- LaPd4In2 (I4/mmm): LDA (VWN) density of states within about 0.4 eV of the Fermi energy 0.435 states/eV per atom
- PbS2, (010) film, about 10 Å thick, with Mn for the outermost Pb: HSE06 hybrid DFT (remark: doubtful) calculated bandgap energy 0.48 eV
- Hf3Pd2NiGaAl2, (010) film, about 12 Å thick ({10-10} on the underlying hexagonal axes): optB88-vdW work function Φ 4.31 eV
- MgInSnBi(110) slab (P4mm, #99), 14.6-Å-thick slab: MGGAC (remark: doubtful) density of states within about 0.2 eV of the Fermi energy 0.427 states/eV per atom
- Pb3SSe2(010) slab (P21/m, #11), 4.3-Å-thick slab: r2SCAN meta-GGA electron affinity 3.05 eV
- epsilon-Cu3Sn (Pmmn, #59): GGA-PBEsol volume 13.9 Å³ per atom [lab value: volume = 14.05 Å³/atom (diffraction)]
- LiNi2IO6 (R3): r2SCAN+rVV10 maximum spin magnetic moment on a single atom 1.633 μB
- ZnAl2SnN4 (Pm, #6): GGA-PBEsol mass per unit volume 5.122 g/cc, average nearest-neighbor distance ⟨dNN⟩ 1.922 angstrom, unit-cell parameter a 5.278 angstrom, unit cell dimension b 3.238 angstrom, c-axis length 5.579 angstrom, conventional-cell β 90.01 degrees